Computed values

r2SCAN run on titanium gold nitride Ti3AuN2 (P63/mmc) finished: cell parameter a = 3.037 angstrom, c = 18.16 angstrom, crystal density = 8.437 g/cm3, avg. NN distance rNN = 2.197 angstrom
HSE06 run on lead tin telluride Pb5SnTe6 (C2/m) finished: cell parameter a = 7.949 angstrom, unit-cell edge length b = 13.77 angstrom, c = 7.952 angstrom, crystal density = 7.770 g/cm3, avg. NN distance rNN = 3.221 angstrom, cell angle beta (conventional cell) = 109.5 degrees
r2SCAN run on Au2ZnSiTe4 (I-42m) finished: cell parameter a = 6.131 angstrom, c = 12.51 angstrom, crystal density = 7.046 g/cm3, avg. NN distance rNN = 2.622 angstrom
r2SCAN run on Sc3NiGa3Ge2 (P-62m) finished: cell parameter a = 6.654 angstrom, c = 3.937 angstrom, crystal density = 6.028 g/cm3, avg. NN distance rNN = 2.587 angstrom
r2SCAN run on silver aluminum tin selenide AgAlSnSe4 (I-4) finished: cell parameter a = 5.982 angstrom, c = 10.74 angstrom, crystal density = 4.920 g/cm3, avg. NN distance rNN = 2.463 angstrom
r2SCAN run on Pd-Zn compound PdZn5 (P2/m) finished: cell parameter a = 3.857 angstrom, unit-cell edge length b = 3.714 angstrom, c = 6.124 angstrom, crystal density = 8.640 g/cm3, avg. NN distance rNN = 2.676 angstrom, mean separation ⟨d⟩ between palladium and its 12 closest neighbors = 2.701 angstrom
PBEsol run on La-Ni-Zn compound La2NiZn (Amm2), at 3 GPa finished: cell parameter a = 4.366 angstrom, unit-cell edge length b = 3.849 angstrom, c = 10.74 angstrom, crystal density = 7.392 g/cm3, avg. NN distance rNN = 2.725 angstrom, distance from nickel to the closest atom in its first coordination shell = 2.523 angstrom
r2SCAN run on TiSi3C4 (P-4m2) finished: cell parameter a = 3.132 angstrom, c = 8.991 angstrom, crystal density = 3.393 g/cm3, avg. NN distance rNN = 1.908 angstrom
r²SCAN+D3(BJ) run on hexagonal mercury(II) oxide, ε_biax = +1.5% in the (11-20) plane finished: cell parameter a = 3.616 angstrom, c = 8.892 angstrom, crystal density = 10.87 g/cm3, out-of-plane strain ε⊥ for the (11-20) orientation = -1.353 %; vs experimental value: unstrained HgO (trigonal, P3121): a = 3.577, c = 8.681 Å, density 11.14 g/cm³
PBEsol run on ordered Ge0.375Si0.625 (P-4m2), ε_biax = +2.4% in the (110) plane finished: cell parameter a = 3.913 angstrom, c = 11.26 angstrom, crystal density = 3.455 g/cm3, avg. NN distance rNN = 2.405 angstrom, distance from silicon to the closest atom in its first coordination shell = 2.386 angstrom, longest center-to-vertex distance in the Si coordination polyhedron = 2.420 angstrom
r2SCAN run on Sc2NS (P63/mmc) finished: cell parameter a = 3.361 angstrom, c = 11.74 angstrom, crystal density = 3.934 g/cm3, avg. NN distance rNN = 2.359 angstrom
HSE06 run on Fr2Tl2I3Br (Pm), -1% axial strain in the [001] direction finished: cell parameter a = 9.123 angstrom, unit-cell edge length b = 5.252 angstrom, c = 9.047 angstrom, crystal density = 5.340 g/cm3, avg. NN distance rNN = 3.585 angstrom, distance from thallium to the closest atom in its first coordination shell = 3.491 angstrom
PBEsol run on barium copper phosphide BaCuP (P63/mmc) finished: cell parameter a = 4.122 angstrom, c = 9.135 angstrom, crystal density = 5.729 g/cm3, avg. NN distance rNN = 2.686 angstrom; vs experimental value: a = 4.239 Å (X-ray diffraction)
r2SCAN run on Ti-Rh compound TiRh3 (Pm-3m) finished: cell parameter a = 3.820 angstrom, crystal density = 10.62 g/cm3, avg. NN distance rNN = 2.701 angstrom, distance from titanium to the closest atom in its first coordination shell = 2.701 angstrom, longest center-to-vertex distance in the Ti coordination polyhedron = 2.701 angstrom; vs experimental value: a = 3.823 Å (AuCu3 type, alloys with 73 to 80 at.% Rh), density 10.51 g/cm³
HSE06+D3 run on magnesium gallium sulfide Mg2Ga2S5 (P-3m1) finished: cell parameter a = 3.687 angstrom, c = 15.31 angstrom, crystal density = 3.208 g/cm3, avg. NN distance rNN = 2.337 angstrom
PBEsol run on BaScAuTe3 (P21/m) finished: cell parameter a = 8.532 angstrom, unit-cell edge length b = 4.316 angstrom, crystal density = 7.134 g/cm3, avg. NN distance rNN = 2.922 angstrom, cell angle beta (conventional cell) = 106.3 degrees
PBEsol run on Ba-Ag-Sn compound BaAgSn (P63/mmc) finished: cell parameter a = 4.734 angstrom, c = 9.686 angstrom, crystal density = 6.428 g/cm3, avg. NN distance rNN = 3.040 angstrom
r2SCAN run on AlB2-type ScB2 (P6/mmm) finished: cell parameter a = 3.143 angstrom, c = 3.524 angstrom, crystal density = 3.666 g/cm3, avg. NN distance rNN = 2.053 angstrom, mean separation ⟨d⟩ between scandium and its 12 closest neighbors = 2.530 angstrom; vs experimental value: a = 3.148 Å (AlB2 type, X-ray powder diffraction), density 3.67 g/cm³ (hexagonal, theoretical density)
r2SCAN run on Mg3Zn3S2Te3Se (Cm), +2% axial strain in the [010] direction finished: cell parameter a = 18.01 angstrom, unit-cell edge length b = 4.292 angstrom, c = 8.491 angstrom, crystal density = 4.139 g/cm3, avg. NN distance rNN = 2.503 angstrom, distance from magnesium to the closest atom in its first coordination shell = 2.500 angstrom
HSE06 run on LaTaO4 (lanthanum tantalate) (I41/a) finished: cell parameter a = 5.403 angstrom, c = 11.61 angstrom, crystal density = 7.526 g/cm3, avg. NN distance rNN = 1.972 angstrom, distance from tantalum to the closest atom in its first coordination shell = 1.865 angstrom, longest center-to-vertex distance in the Ta coordination polyhedron = 1.865 angstrom
r2SCAN run on TiS (P-6m2) finished: cell parameter a = 3.266 angstrom, c = 3.211 angstrom, crystal density = 4.473 g/cm3, avg. NN distance rNN = 2.477 angstrom; vs experimental value: a = 3.287, c = 3.21 Å (powder); TiS (rhombohedral, high temperature form): density 4.5 g/cm³
r2SCAN run on In3BN3P (P3m1), -2% biaxial strain in the (11-20) plane finished: cell parameter a = 3.412 angstrom, c = 11.28 angstrom, crystal density = 6.142 g/cm3, avg. NN distance rNN = 1.965 angstrom, distance from indium to the closest atom in its first coordination shell = 2.108 angstrom, longest center-to-vertex distance in the In coordination polyhedron = 2.138 angstrom
r2SCAN run on gold aluminum telluride AuAlTe2 (I-42d) finished: cell parameter a = 6.264 angstrom, c = 12.24 angstrom, crystal density = 6.627 g/cm3, avg. NN distance rNN = 2.668 angstrom
HSE06 run on AlGaS2Se (Cm) finished: cell parameter a = 3.703 angstrom, unit-cell edge length b = 5.439 angstrom, c = 6.620 angstrom, crystal density = 3.437 g/cm3, avg. NN distance rNN = 2.307 angstrom, mean separation ⟨d⟩ between aluminum and its 4 closest neighbors = 2.304 angstrom